Computed values

## Hf$_6$CoZn$_2$ in P$\bar{6}$2m, No. 189
r2SCAN results
E$_{form}$: -0.18 eV per atom

## YPdSn in P-62m
LDA results
remark: doubtful: it includes the strain energy of another functional's geometry
E$_{form}$: -1.00 eV per atom

## Pd$_8$SnSb$_2$ in C2/m, No. 12
PET-MAD-S 1.6 (machine-learned potential) results
E$_{form}$: -0.45 eV per atom

## C15 NbCr$_2$
RPA@r2SCAN results
E$_{form}$: -0.06 eV per atom
experiment: formation enthalpy -8.701 kJ/mol (drop solution calorimetry)

## ordered CuIn$_{0.5}$Al$_{0.5}$Te$_2$ in I$\bar{4}$, No. 82
PBEsol results
E$_{form}$: -0.25 eV per atom

## BaMgBiH in P3m1, No. 156
PBEsol results
E$_{form}$: -0.68 eV per atom

## Sc3Rh4Cu in R-3m
PET-OMat-S (machine-learned potential) results
E$_{form}$: -0.77 eV per atom

## ZnIn8 in I4/mmm
PET-OMAD-S (machine-learned potential) results
E$_{form}$: 0.04 eV per atom

## HfTi$_2$Se$_6$ in P$\bar{3}$1m, No. 162
r2SCAN+D3(BJ) results
E$_{form}$: -1.37 eV per atom

## Ag3TeSeS2F in Cm, #8
WC results
remark: doubtful: it includes the strain energy of another functional's geometry
E$_{form}$: -0.23 eV per atom

## Ti$_2$MnF$_9$ in P$\bar{3}$m1, No. 164
HSE06 results
E$_{form}$: -3.43 eV per atom

## TaMo$_2$ in P4/mmm, No. 123
r2SCAN results
E$_{form}$: -0.16 eV per atom

## TiNb$_2$Ge$_6$ in C222, No. 21
MACE-MPA-0 (machine-learned potential) results
E$_{form}$: -0.38 eV per atom

## Nb$_8$Sn in I4/mmm, No. 139
MS-B86bl results
remark: doubtful: it includes the strain energy of another functional's geometry
E$_{form}$: -0.06 eV per atom

## Pd$_6$Ga$_8$Al in R$\bar{3}$, No. 148
MACE-MPA-0 (machine-learned potential) results
E$_{form}$: -0.56 eV per atom

## La$_4$Co$_2$ZnCd$_2$ in Pm, No. 6
MACE-MPA-0 (machine-learned potential) results
E$_{form}$: -0.26 eV per atom

## ZrTa2Nb3 in P4/mmm
HSE06 results
remark: doubtful: it includes the strain energy of another functional's geometry
E$_{form}$: 0.07 eV per atom

## TiCuAg3Al in Amm2
RPA@r2SCAN results
E$_{form}$: -0.04 eV per atom

## Ga4B2As3Sb3 in P3m1
LAK results
remark: doubtful: it includes the strain energy of another functional's geometry
E$_{form}$: 0.11 eV per atom

## ordered Ga$_{0.6}$Al$_{0.4}$P$_{0.4}$As$_{0.6}$ in C2, No. 5
PET-OMat-S+D3(BJ) (machine-learned potential) results
E$_{form}$: -0.39 eV per atom

## ordered Hf$_{2.5}$Ti$_{1.5}$Ru in P1, No. 1
HSE06 results
remark: doubtful: it includes the strain energy of another functional's geometry
E$_{form}$: -0.32 eV per atom

## PdTl2Br2Cl4 in I4/mmm
r2SCAN+rVV10 results
remark: doubtful: it includes the strain energy of another functional's geometry
E$_{form}$: -0.92 eV per atom

## Sc$_4$RhPd$_2$Au in R$\bar{3}$m, No. 166
HSE06 results
remark: doubtful: it includes the strain energy of another functional's geometry
E$_{form}$: -1.04 eV per atom

## Hf$_3$Zr$_3$GeSi$_2$ in P$\bar{6}$2m, No. 189
PET-MAD-S 1.6 (machine-learned potential) results
E$_{form}$: -0.65 eV per atom